{"formula": "monoclinic germanium phosphide", "sg": "C2/m", "xc": "r2SCANh", "calculated bandgap [eV]": 1.62, "measured": "band gap 0.9 eV"}
{"formula": "Cl3 Hg1 Tl1", "sg": "Pnma", "case": "r2SCAN+rVV10 optimized structure", "xc": "CAM-B3LYP", "calculated bandgap [eV]": 6.25, "measured": "band gap 2.74 eV (single crystal, 292 K, optical absorption edge)"}
{"formula": "inverse spinel magnesium ferrite", "sg": "Imma", "case": "lattice parameters and atomic positions from r2SCAN+U", "xc": "HSE06", "calculated bandgap [eV]": 2.72}
{"formula": "Li3BO3", "sg": "P21/c", "xc": "HSE06", "calculated bandgap [eV]": 7.24}
{"formula": "demicheleite-(Br) (bismuth sulfobromide)", "case": "r2SCAN+rVV10 optimized structure", "xc": "HSE06", "calculated bandgap [eV]": 2.67, "measured": "band gap 1.88 eV (SbSI type)"}
{"formula": "spinel ZnSc₂S₄", "case": "r²SCAN-relaxed geometry", "xc": "r2SCAN's gap plus its shift to 300 K, by r2SCAN's harmonic phonons, and in part a learned potential's expansion of a structure that it relaxed and DFT didn't", "calculated bandgap [eV]": 0.87, "measured": "band gap 2.1 eV (powder, 300 K, optical)"}
{"formula": "Tm2S3", "sg": "Ia-3", "case": "on the r2SCAN structure", "xc": "G0W0 from HSE06", "remark": "4f levels left out", "calculated bandgap [eV]": 4.05, "measured": "Tm2S3 (cubic): band gap 2.43 eV"}
{"formula": "bismuth orthosilicate", "sg": "I4̄3d", "xc": "MS2", "calculated bandgap [eV]": 4.16, "measured": "optical gap 4.35 eV (single crystal, transmission cut-off wavelength)"}